DFT results

Task: estimate the WC result for the CuPt-ordered InP0.5As0.5 (11-20) surface (4.2-Å-thick slab).
Answer: calculated bandgap energy 1.77 eV

Q: What does DFT-HSE06 give for the Ti5MoCu2 (100) surface (No. 139) (4.4-Å-thick slab)?
A: The calculated bandgap energy is 0.00 eV.

Q: What does DFT-HSE06 give for the Ti8C3N2 (110) surface (No. 12) (15.4-Å-thick slab)?
A: The calculated bandgap energy is 0.00 eV.

Q: What does DFT-HSE06 give for ordered Pt3Al0.5Ga0.5 (No. 121)?
A: The calculated bandgap energy is 0.00 eV.

Q: What does DFT-HSE06 give for CaMgAuIn (No. 36)?
A: The calculated bandgap energy is 0.00 eV.

Task: estimate the DFT-PBEsol result for Ta4N3 (Fmmm).
Answer: calculated bandgap energy 0.00 eV

Task: estimate the DFT-HSE06 result for the RuAsSe (001) surface (No. 14) (11.3-Å-thick slab).
Answer: calculated bandgap energy 0.00 eV

Q: What does HSE06+D3(BJ) give for a sheet of Zr2TaSe5Te (Cm) (1 layer)?
A: The calculated bandgap energy is 0.00 eV.

Q: What does DFT-HSE06 give for the (010) surface of Ba5ZnIn2 (Pbam) (21.2 Å film)?
A: The calculated bandgap energy is 0.00 eV.

Task: estimate the HSE06+D3(BJ) result for 1T-titanium ditelluride.
Answer: calculated bandgap energy 0.00 eV
Experiment gives it a band gap of 0 eV (metallic, no gap).

Q: What does DFT-HSE06 give for the MgHg2S3 (010) surface (No. 44) (18.4-Å-thick slab)?
A: The calculated bandgap energy is 1.82 eV.

Task: estimate the r2SCAN+D3(BJ)+SOC result for a sheet of ZrPt2S6 (No. 12) (1-layer-thick film).
Answer: calculated bandgap energy 1.51 eV

Task: estimate the DFT-PBEsol result for 3R-ScAgO2.
Answer: calculated bandgap energy 2.18 eV
Measurements on ScAgO2 (R-3m) find an optical gap of 3.8 eV (powder, diffuse reflectance).

Q: What does N12-SX give for the beryllium nitride (10-10) surface (No. 194) (7.4-Å-thick slab)?
A: The calculated bandgap energy is 3.96 eV.
Experiment gives Be3N2 (Ia-3) a band gap of 3.8 eV (film, ellipsometry).

Q: What does DFT-HSE06 give for ordered Li3PTe3.5Se0.5 (No. 6)?
A: The calculated bandgap energy is 1.62 eV.

Q: What does GW (G0W0@PBE) give for B1 magnesium selenide?
A: The calculated bandgap energy is 2.89 eV.
Measurements on MgSe (zincblende, F-43m) find a band gap of 4.0 eV.

Task: estimate the DFT-r2SCAN result for the (010) surface of AgGa2Al3 (C2/m) (13.0 Å film).
Answer: calculated bandgap energy 0.00 eV

Q: What does r2SCAN+SOC give for the Ca3Mg4La (110) surface (No. 123) (8.3-Å-thick slab)?
A: The calculated bandgap energy is 0.00 eV.

Task: estimate the MS1 result for the (100) surface of Y3Co (Pnma) (10.3 Å film).
Answer: calculated bandgap energy 0.00 eV
As measured, bulk Y3Co (Pnma) has a band gap of 0 eV (a metal, no gap).

Q: What does N12-SX give for ordered Hg0.75Zn0.25Se (No. 121)?
A: The calculated bandgap energy is 0.29 eV.

Task: estimate the optB88-vdW result for a sheet of ordered LaSe0.5S0.5Te2 (No. 38) (1-layer-thick film).
Answer: calculated bandgap energy 0.00 eV

Q: What does DFT-r2SCAN give for the ZrNb2VN4 (100) surface (No. 44) (5.9-Å-thick slab)?
A: The calculated bandgap energy is 0.00 eV.

Q: What does DFT-PBEsol give for Ba3SrCa2Pd3Ag3 (No. 5)?
A: The calculated bandgap energy is 0.00 eV.

Task: estimate the r2SCAN+D3(BJ) result for a sheet of TiMo2S6 (No. 8) (1-layer-thick film).
Answer: calculated bandgap energy 0.28 eV

Q: What does DFT-HSE06 give for Tl2ZnF4 (I4/mmm)?
A: The calculated bandgap energy is 4.90 eV.

Task: estimate the DFT-r2SCAN result for the LaIrGe2 (001) surface (No. 63) (4.4-Å-thick slab).
Answer: calculated bandgap energy 0.00 eV

Q: What does HSEsol give for CsSnSe3 (No. 2)?
A: The calculated bandgap energy is 2.00 eV.

Q: What does DFT-PBEsol give for the (110) surface of Nb2MnPd (P4/mmm) (8.1 Å film)?
A: The calculated bandgap energy is 0.00 eV.

Task: estimate the DFT-HSE06 result for Sc6N5 (No. 12).
Answer: calculated bandgap energy 0.00 eV

Q: What does DFT-r2SCAN give for the ordered Hf0.5Zr0.5Sb0.5As0.5 (11-20) surface (No. 164) (9.7-Å-thick slab)?
A: The calculated bandgap energy is 0.00 eV.

Task: estimate the DFT-PBEsol result for FePt3Cu2 (No. 65).
Answer: calculated bandgap energy 0.00 eV

Task: estimate the HSE12s result for Pb2CdSSe2 (No. 44).
Answer: calculated bandgap energy 0.88 eV